{"compound": "AgW₃", "space_group": "P2/m", "system": "at 5 GPa", "method": "MACE-MPA-0 (machine-learned potential)", "volume [Å³ per atom]": 16}
{"compound": "As₆ErGd₂Li₂₀", "space_group": "Fm3̄m", "method": "PBE+U", "volume [Å³ per atom]": 19}
{"compound": "Ba3Y2S6", "space_group": "I4/mmm", "method": "PET-MAD-S 1.6+D3(BJ) (machine-learned potential)", "volume [Å³ per atom]": 30}
{"compound": "Al₂GaLuO₆", "space_group": "R3", "method": "SevenNet-l3i5 (machine-learned potential)", "volume [Å³ per atom]": 10}
{"compound": "Ge5C7", "space_group": "P3m1", "system": "at 4 GPa", "method": "GFN1-xTB (tight binding)", "volume [Å³ per atom]": 11}
{"compound": "CdZnSn2O6", "space_group": "R3", "method": "SevenNet-l3i5 (machine-learned potential)", "volume [Å³ per atom]": 13}
{"compound": "BPbSc₃", "space_group": "Pm3̄m", "method": "r²SCAN", "volume [Å³ per atom]": 20, "measured": "volume = 19.75 Å³/atom (diffraction)"}
{"compound": "Ge₅Si₁₁", "space_group": "Pm", "system": "+2% biaxial strain in the (010) plane", "method": "PET-OMAD-S (machine-learned potential)", "volume [Å³ per atom]": 21}
{"compound": "wurtzite CdSe", "method": "GGA-PBEsol", "volume [Å³ per atom]": 28, "measured": "volume = 28.05 Å³/atom (diffraction)"}
{"compound": "Co₇Fe", "space_group": "P4/mmm", "method": "GGA-PBEsol", "volume [Å³ per atom]": 11}
{"compound": "AsKSn", "space_group": "P6₃/mmc", "method": "GGA-PBEsol", "volume [Å³ per atom]": 33, "measured": "AsKSn (P63mc): volume = 31.13 Å³/atom (diffraction)"}
{"compound": "Cd₂Mg₂Se₃Te", "space_group": "P3m1", "system": "+3.6% biaxial strain in the (0001) plane", "method": "r²SCAN", "volume [Å³ per atom]": 30}